Compound  Space group  Functional  Result  expt.
α-cristobalite SiO2  P41212  HSE06  calculated lowest direct bandgap 7.418 eV; directional harmonic mean hole mass ⟨1/m_h*⟩⁻¹ 1.663 m_0  SiO2 (P42/mnm): optical gap = 8.75 eV (single crystal, 290 K, optical absorption threshold)
Cs2CaZn2S4  C2/m  r2SCAN+D3(BJ)-ATM  calculated lowest direct bandgap 3.147 eV  -
rutile MnO2  -  r2SCAN  calculated lowest direct bandgap 0.382 eV  band gap = 0.26 eV (powder)
SrPdSb2O6  R3  HSE06  calculated lowest direct bandgap 1.756 eV; directional harmonic mean hole mass ⟨1/m_h*⟩⁻¹ 4.413 m_0  -